{"formula": "InSc2Zr", "sg": "P4/mmm, #123", "case": "+1% biaxial strain in the (001) plane", "xc": "HSE06", "atomic volume [Å³/atom]": 23.3}
{"formula": "IrMoTiW", "sg": "F-43m, #216", "xc": "LDA", "atomic volume [Å³/atom]": 14.7}
{"formula": "BaGe6Pt2Sr", "sg": "Amm2, #38", "case": "-1.5% uniaxial strain along [001]", "xc": "r2SCAN", "atomic volume [Å³/atom]": 21.0}
{"formula": "MoAsP", "sg": "Pmn21", "xc": "PBEsol", "atomic volume [Å³/atom]": 17.2}
{"formula": "Al6As5Sb", "sg": "P-4m2, #115", "xc": "r2SCAN", "atomic volume [Å³/atom]": 23.9}
{"formula": "antiperovskite AuCa3N", "case": "+1.2% uniaxial strain along [001]", "xc": "MS-PBEl", "atomic volume [Å³/atom]": 23.3, "observed": "unstrained AuCa3N (Pm-3m): volume = 22.42 Å³/atom (diffraction)"}
{"formula": "Hg4SSe2Te", "sg": "R3m, #160", "xc": "r2SCAN", "atomic volume [Å³/atom]": 30.1}
{"formula": "Ba2NiO4Sr", "sg": "C2/c, #15", "xc": "rigid-ion Morse (force field)", "remark": "doubtful: it relaxed to a cell whose proportions differ from the given one's by over 8%", "atomic volume [Å³/atom]": 18.0}
{"formula": "L11 CuPt", "sg": "R-3m, #166", "xc": "vdW-DF-cx", "atomic volume [Å³/atom]": 13.6}
{"formula": "wurtzite silicon carbide", "case": "+1.2% uniaxial strain along [1-100]", "xc": "SCAN+rVV10", "atomic volume [Å³/atom]": 10.4, "observed": "unstrained SiC (P63mc): volume = 10.34 Å³/atom (diffraction)"}
{"formula": "Cu3Ru2", "sg": "I4/mmm, #139", "xc": "r2SCAN+D3(BJ)", "atomic volume [Å³/atom]": 12.2}
{"formula": "AgO2Rb", "sg": "Pmmm, #47", "xc": "SCAN", "atomic volume [Å³/atom]": 17.2}
{"formula": "GeSiTa2", "sg": "P2/m, #10", "xc": "r2SCAN", "atomic volume [Å³/atom]": 16.2}
{"formula": "BiGeSb3SiZn2", "sg": "P1, #1", "xc": "r2SCAN", "atomic volume [Å³/atom]": 28.7}
{"formula": "Cu2Ga2SeSTe2", "sg": "C2", "xc": "vdW-DF3-opt1", "atomic volume [Å³/atom]": 23.4}
{"formula": "WZ indium(III) phosphide", "xc": "LDA", "atomic volume [Å³/atom]": 24.7, "observed": "InP (F-43m): volume = 25.03 Å³/atom (diffraction)"}
{"formula": "PdPtSn4", "sg": "P4/mmm, #123", "xc": "PBEsol", "atomic volume [Å³/atom]": 22.4}
{"formula": "dihafnium sulfide (Hf2S)", "sg": "P63/mmc, #194", "case": "-1.2% uniaxial strain along [11-20]", "xc": "PBEsol", "atomic volume [Å³/atom]": 18.8}
{"formula": "BaLaNO", "sg": "R3m, #160", "case": "+0.5% biaxial strain in the (10-10) plane", "xc": "ωB97X", "atomic volume [Å³/atom]": 20.5}
{"formula": "SmOsGe3", "sg": "I4mm", "xc": "r2SCAN", "atomic volume [Å³/atom]": 19.8}
{"formula": "AlO4W", "sg": "C2/m, #12", "xc": "r2SCAN", "atomic volume [Å³/atom]": 9.9, "observed": "volume = 9.78 Å³/atom (diffraction)"}
{"formula": "AuGaMg2Se4", "sg": "I-42m, #121", "xc": "PBEsol", "atomic volume [Å³/atom]": 25.0}
{"formula": "Pb2CGe", "sg": "P63mc", "xc": "N12", "atomic volume [Å³/atom]": 25.0}
{"formula": "K5NCl2", "sg": "R-3m", "xc": "r2SCAN", "atomic volume [Å³/atom]": 30.5}
{"formula": "Y2NiCuC", "sg": "P4/mmm", "xc": "PBEsol", "atomic volume [Å³/atom]": 17.2}
{"formula": "AsIn4NSb2", "sg": "Pm, #6", "xc": "PBEsol", "atomic volume [Å³/atom]": 27.0}
{"formula": "Mg5Pd3ScZn3", "sg": "Imm2, #44", "xc": "SOGGA", "atomic volume [Å³/atom]": 16.4}
{"formula": "Cs3AuBr2", "sg": "I4/mmm", "xc": "MACE-MPA-0 (machine-learned potential)", "atomic volume [Å³/atom]": 49.1}
{"formula": "NiSc", "sg": "Pm-3m, #221", "xc": "PET-OMat-S (machine-learned potential)", "atomic volume [Å³/atom]": 15.8, "observed": "volume = 15.94 Å³/atom (diffraction)"}
{"formula": "Ni4PtZr", "sg": "F-43m, #216", "xc": "LDA", "atomic volume [Å³/atom]": 12.2}
{"formula": "PbSn2Se3", "sg": "P-3m1", "xc": "PET-OMAD-S (machine-learned potential)", "atomic volume [Å³/atom]": 27.0}
{"formula": "Mg2LaNbO6", "sg": "R3", "xc": "HISS", "atomic volume [Å³/atom]": 11.9}